Simulation summary

We ran PBEsol on Sr₂HfNbO₆ (space group P4/mmm) (at 5 GPa) and found that its average volume per atom is 13.0 Å³/atom.
We ran optB86b-vdW on galena (lead monosulfide) and found that its average volume per atom is 26.3 Å³/atom. In experiments on it, the volume is 25.98 Å³/atom (200 K, diffraction).
When ordered BaZr₀.₅Ti₀.₅O₃ (space group P4mm) is calculated with PBEsol, the average volume per atom is 13.6 Å³/atom.
We ran rev-vdW-DF2 on ordered W₀.₂₅Mo₀.₇₅S₂ (space group Pmm2) (-0.75% biaxial strain in the (010) plane) and found that its average volume per atom is 17.7 Å³/atom.